First-principles data

CoNi₆N in R-3, #148
functional: r2SCAN
bulk modulus K: 208 GPa

MgHf₂Ti₃N₆ in C2/m, #12
functional: r2SCAN
mass per unit volume: 8.18 g/cm³
energy above the convex hull of competing phases: 33 meV per atom
cohesive energy of the solid: 6.60 eV per atom
DOS(EF): 0.34 per eV per atom

Al₃F₁₁ in P2₁/c, #14, (111) surface
functional: r2SCAN
remark: may be polar
E_surf: 0.94 J m⁻²

BiScO₄ in P4/nbm, #125
functional: HSE06+D3
theoretical direct band gap: 2.51 eV
mass per unit volume: 7.77 g/cm³

HfGe₄O₁₀ in Pnnm, #58
functional: G0W0 from r2SCAN (with r2SCAN's spin-orbit coupling added)
theoretical spin-orbit-corrected G0W0 minimum direct gap: 5.55 eV
theoretical G₀W₀+SOC gap difference Eg(direct) − Eg(fundamental): 0.00 eV

Ti5Ta2N8 in P-1
functional: PBEsol
shear modulus G: 184 GPa
E: 453 GPa

Bi₄MgS₇ in Cm, #8
functional: HSE06 with spin-orbit coupling
difference between the direct and fundamental band gaps (HSE06+SOC): 0.07 eV
spin–orbit lowering of the HSE06 gap Eg: 0.61 eV

BaBe₂As₂ in I4/mcm, #140, (001) surface
functional: r2SCAN+rVV10
remark: may be polar
E_surf: 1.10 J m⁻²

YRu₂ in P6₃/mmc, #194, Heᵢ
functional: r2SCAN
remark: in a cell of 12 atoms
E_bind (single He interstitial): -2.80 eV
partial atomic volume of a single added He atom: 6.4 Å^3

TaNb₃O₆ in R-3, #148
functional: r2SCAN
formation energy per atom: -2.64 eV per atom

LaMg₂TaN₄ in I-42m, #121
functional: an estimate of Ce³⁺'s light (PBEsol ΔSCF and a learned potential's force constants, scaled to measurement)
predicted energy of the 5d–4f luminescence of Ce³⁺: 2.62 eV

CsCu₄As₂ in R-3m, #166
functional: r2SCAN
theoretical E_gap: 0.00 eV

brucite magnesium hydroxide in P-3m1, #164
functional: HSE06
theoretical direct band gap: 6.45 eV

La10O10TeSe4 in P-3m1
functional: r2SCAN
net magnetic moment μ: 0.00 μ_B/atom

Cu₁₁ZnGa₄ in Pmm2, #25
functional: r2SCAN
net magnetic moment μ: 0.00 μ_B/atom

dysprosium fluorosulfide in P4/nmm, #129
functional: r2SCAN+rVV10
formation energy per atom: -3.44 eV per atom

gamma-Nb4N3 in I4/mmm
functional: r2SCAN
shear modulus G: 156 GPa
E: 398 GPa

PdCu₃ in P6₃/mmc, #194
functional: r2SCAN
net magnetic moment μ: 0.00 μ_B/atom

HfMoGa6 in Cmmm
functional: r2SCAN
formation energy per atom: -0.25 eV per atom

Ca₂NiAu in Pmmn, #59
functional: r2SCAN
mass per unit volume: 5.94 g/cm³
cohesive energy of the solid: 3.50 eV per atom
DOS(EF): 0.396 per eV per atom

Ti3TaO3N in P-62m, (20-21) surface
functional: r2SCAN
E_surf: 1.97 J m⁻²

Al2TiO5 in C2/c
functional: HSE06
theoretical direct band gap: 4.40 eV

Hf₃SnO₇ in P2₁/c, #14
functional: r2SCAN
net magnetic moment μ: 0.00 μ_B/atom

2H-niobium disulfide
functional: r2SCAN+rVV10
formation energy per atom: -1.23 eV per atom
lab value: NbS2 (phase not stated): formation enthalpy -356 kJ/mol (298.15 K)

Bi2Po3 in C2/m
functional: HSE06
remark: without spin-orbit coupling
theoretical E_gap: 0.47 eV

Fe2Si4O11 in P-1
functional: r2SCAN+U
bulk modulus K: 58 GPa

Hg9Se in P-1
functional: r2SCAN+rVV10
shear modulus G: 5 GPa
E: 14 GPa

SrBe₂N₂ in P4/mbm, #127
functional: r2SCAN
formation energy per atom: -1.20 eV per atom

Cd2BeO3 in Cmc21
functional: HSE06
cell volume per atom: 12.1 Å³ per atom

NiPt₂Al₃ in P-3m1, #164, (11-20) surface, sites: 1
functional: RPA, on RPBE's structures
RPA adsorption energy of H: -0.04 eV

TaVO₅ in Pnma, #62, (100) surface, on: cation
functional: r2SCAN+U+rVV10
energy change upon H₂O adsorption on a metal or metalloid ion: -1.14 eV
energy change upon NH₃ adsorption on a metal or metalloid ion: -1.57 eV
H₂O adsorption energy minus NH₃ adsorption energy on a metal/metalloid cation: 0.44 eV

Sr₄PdSe₃ in R-3m, #166, elements: metals
functional: r2SCAN+rVV10
remark: another defect is cheaper
lowest antisite pair formation energy: 6.26 eV